Crystal & Space group & System & Theory & Remark & Theoretical energy band gap [eV] & experiment \\
\hline
Y$_{2}$CF$_{2}$ & P$\bar{3}$m1 & (11$\bar{2}$0) slab, 5.4 Å thin film & r²SCAN & - & 0.67 & - \\
3C-SrIrO$_{3}$ & - & - & GGA-PBEsol & - & 0.00 & band gap = 0 eV (a metal, no gap) \\
Pt & P6$_{3}$/mmc & (0001) slab, 11.5 Å thin film & r²SCAN & - & 0.00 & bulk Pt (phase not stated): band gap = 0 eV (a metal, no gap) \\
BeHg$_{3}$S$_{4}$ & I$\bar{4}$2m & (1 0 0) slab, 5.6 Å thin film & N12 & - & 1.23 & - \\
Mg$_{2}$MnSe$_{3}$ & Imm2 & - & HSE & not the ground state & 2.77 & - \\
MgGa2SeSTe2 & P1 & - & HSE12s & - & 2.55 & - \\
Pb3SnO6 & R-3 & - & HSE & - & 1.73 & - \\
ordered Cd$_{0.6}$Zn$_{0.4}$Se$_{0.2}$Te$_{0.8}$ & Imm2 & (0 1 0) slab, 8.8 Å thin film & HSE & - & 2.06 & - \\